Calculated properties

tetragonal Ag₂CuPbTe₄ (I4̄2m, tetragonal) by SevenNet-l3i5 (machine-learned potential) => bulk modulus 31 GPa
hexagonal Mg₅ZnO₆ (P6̄m2, hexagonal), biaxially strained by -1% in the (112̄0) plane by PET-OMAD-S (machine-learned potential) => mean lattice thermal conductivity at 300 K 26.10 W/(m K), lattice thermal conductivity across the c axis at 300 K 24.20 W/(m K), lattice thermal conductivity along the c axis at 300 K 29.92 W/(m K), mean lattice thermal conductivity at 300 K with a single isotope of each element 27.18 W/(m K)
CsRb2Au3Sb2 (R-3m) by PBEsol+D3 (remark: doubtful: it includes the strain energy of another functional's geometry) => formation energy -0.36 eV/atom
trigonal SnGe₃C₈ (P3m1, trigonal) by PET-MAD-S 1.6 (machine-learned potential) => elastic constant C44 127.7 GPa, Poisson's ratio (Hill average) 0.236, Vickers hardness (empirical estimate) 18.72 GPa, longitudinal speed of sound in a polycrystal 7.942 km/s, transverse speed of sound in a polycrystal 4.668 km/s, elastic Debye temperature 703.0 K
rhombohedral Sr₇CaP₄ (R3m, rhombohedral) by DFT (r2SCAN) => lattice constant a 8.857 Å, lattice constant c 22.22 Å, density 2.565 g/cm³, mean distance to the nearest neighbour 2.950 Å
H3OI (R3m), on the lattice of H3OBr by DD-RSH-CAM => computed smallest direct gap 6.623 eV
trigonal Ga₂PSb (P3m1, trigonal), [11̄00] axis strained uniaxially by +0.5% by mBEEF => density of states within about 0.2 eV of the Fermi level 0.026 states/eV per atom
Ag2ZnGeSeS3 (Cm) by hybrid DFT (HSE06) => volume 22.5 Å³/atom
TiMoGeC3 (P3m1), +1.6% biaxial strain in the (0001) plane by DFT (r2SCAN) => strain normal to the (0001) plane -1.428 %
B19 WIr, biaxially strained by -0.75% in the (010) plane by DFT (PBEsol) => volume 14.6 Å³/atom [measured: unstrained WIr (Pmma): volume = 14.78 Å³/atom (diffraction)]
Zn6S2SeTe3 (P3m1) by DFT (PBEsol) => lowest optical phonon at the zone centre (negative if imaginary) 28.45 cm⁻¹, mean lattice thermal conductivity at 300 K 6.904 W/(m K), lattice thermal conductivity across the c axis at 300 K 7.797 W/(m K), mean lattice thermal conductivity at 300 K with a single isotope of each element 7.113 W/(m K)
trigonal Mg₅ZnTe₆ (P3̄1m, trigonal), [0001] axis strained uniaxially by -2% by DFT (r2SCAN) => volume 25.6 Å³/atom
rhombohedral Cd₄SSe₂Te (R3m, rhombohedral), biaxially strained by -2% in the (101̄0) plane by hybrid DFT (HSE06) => computed band gap 0.79 eV
tetragonal Sr₂MgZn (P4/mmm, tetragonal), [100], [001] shear strain component = +1.12% by SCAN => density of states within about 0.2 eV of the Fermi level 0.750 states/eV per atom, mean Fermi velocity 4.468 10⁵ m/s, energy relative to the unstrained cell 0.398 meV/atom, shear stress 0.325 GPa
monoclinic Cs₂MoO₂S₂ (C2/c, monoclinic) by MACE-MPA-0 (machine-learned potential) => volume 30.7 Å³/atom
RaSrSTe (R3m), +3% uniaxial strain along [0001] by PBEsol+SOC => computed band gap 1.33 eV
hexagonal Ti₄O₂PSe (P6̄m2, hexagonal) by MACE-MPA-0 (machine-learned potential) => lowest optical phonon at the zone centre (negative if imaginary) 99.23 cm⁻¹
TiZr3SSe7 (P3m1), +0.5% biaxial strain in the (0001) plane by DFT-LDA => volume 22.6 Å³/atom
trigonal WZrS₂Se₂ (P3m1, trigonal), biaxially strained by +0.8% in the (0001) plane by rVV10 (remark: without LO-TO splitting) => highest zone-center phonon 361 cm-1
trigonal SrYPt₂Ga₂ (P3̄m1, trigonal) by LDA (VWN) => density of states within about 0.2 eV of the Fermi level 0.560 states/eV per atom
orthorhombic Al₂Sn₂Se₃S (Fmm2, orthorhombic) by hybrid DFT (HSE06) => density of states within about 0.2 eV of the Fermi level 0.239 states/eV per atom
hexagonal SrHOCl (P6₃mc, hexagonal) by RPA@r²SCAN => formation energy -2.35 eV/atom
tetragonal MnAlSi (I4mm, tetragonal) by PBEsol+DMFT => computed band gap 0.37 eV
CdHg2S3 (I-4m2) by DFT (PBEsol) => density 6.675 g/cm³, mean distance to the nearest neighbour 2.538 Å, lattice constant a 4.156 Å, lattice constant c 17.57 Å, mean distance from the Hg site to its 4 nearest neighbours 2.549 Å